Computed values

| Crystal | Space group | measured | Functional | Result |
|---|---|---|---|---|
| Ga<sub>7</sub>In<sub>7</sub>Ag<sub>13</sub>IO<sub>28</sub> | P3 | - | HSEsol | volume 13.1 Å³/atom |
| InCoY<sub>2</sub> | P4/mmm | - | r²SCAN | elongation of the equilibrium shape 1; flatness of the equilibrium shape 1; share of the equilibrium shape on its main form of face 45 %; mean surface energy of the equilibrium shape 1.23 J/m²; formation energy of a 5 nm particle -0.155 eV per atom; sphericity of the equilibrium shape 0.95 |
| LiY7Cu16O32 | P2 | - | HSE06 | theoretical band gap 1.32 eV |
| SnAg<sub>2</sub>TeSe<sub>2</sub> | Cmc2<sub>1</sub> | - | HSE06 | theoretical least direct gap 0.75 eV |
| Y2V2O7 | Fd-3m | - | HSE06 | net moment 0.18 μB/atom |
| CsLa2Y2Te5 | P63/mmc | - | r2SCAN+rVV10 | theoretical band gap 0.00 eV |
| γ-gallium monoselenide | R3m | GaSe (P63/mmc): volume 24.13 Å³/atom (diffraction) | rev-vdW-DF2 | volume 25.0 Å³/atom |
| KW5ReAsTe7 | P1 | - | r²SCAN | density 9.07 g/cm³; energy above competing phases 115 meV/atom; cohesive energy 4.61 eV/atom; states at Fermi level 0.35 per eV per atom |